Calculated properties

1. Al2InPSb2 (space group P3m1, #156): r²SCAN+D4 (remark: doubtful: the gap is so narrow that the bands may be crossed or inverted) calculated E_gap 0.13 eV
2. Ti3Pt4 (space group I4/mmm): r²SCAN heat of formation -0.90 eV atom⁻¹
3. BiAsTa2O8 (space group P-1, #2): r²SCAN mass density 7.944 g cm⁻³, mean nearest-neighbour (NN) spacing 1.880 angstrom, lattice parameter a 5.449 angstrom, b lattice parameter 7.664 angstrom, c-axis lattice parameter 7.919 angstrom, mean As–neighbor distance (6 nearest neighbors) 2.327 angstrom
4. rock-salt lead sulphide, [110] axis strained uniaxially by -1.5%: r²SCAN+rVV10 lowest q = 0 optical phonon frequency ν_opt (minus sign if imaginary) 58.67 cm-1
5. 2H-molybdenum(IV) telluride (space group P6_3/mmc, #194): r²SCAN+rVV10 (remark: doubtful: two programs disagree under rev-vdW-DF2) lattice thermal conductivity κL along c at 300 K 2.475 W/mK [lab value: thermal conductivity 2.5 W/(m K) (single crystal, along c, 300 K, TDTR)]
6. ordered MoSi0.5Ge0.5 (space group Amm2, #38): GGA-PBEsol longitudinal sound velocity vl (polycrystalline) 6.415 km/s, aggregate shear-wave velocity VS 3.479 km/s, θD^el 473.7 K
7. TiHgSe2 (titanium mercury selenide) (space group R3m, #160): GGA-PBEsol lowest q = 0 optical phonon frequency ν_opt (minus sign if imaginary) 15.03 cm-1
8. AlGaB3N5 (space group R3m, #160): r²SCAN calculated E_gap 3.05 eV
9. intermetallic Hf4Nb3 (space group I4/mmm, #139): GGA-PBEsol lowest q = 0 optical phonon frequency ν_opt (minus sign if imaginary) 43.67 cm-1
10. manganese disilicide (MnSi2) (space group P6_422, #181), same cell size and shape as VSi2: r²SCAN magnetic moment 0.55 Bohr magnetons per atom
11. Y3Zn2Si (yttrium zinc silicide) (space group P4/mmm, #123): GAM average DOS within approximately ±0.2 eV of the Fermi level 0.756 states/eV per atom
12. In5P3Sb2 (space group R3m): r²SCAN (remark: doubtful) lattice thermal conductivity κL along c at 300 K 8.833 W/mK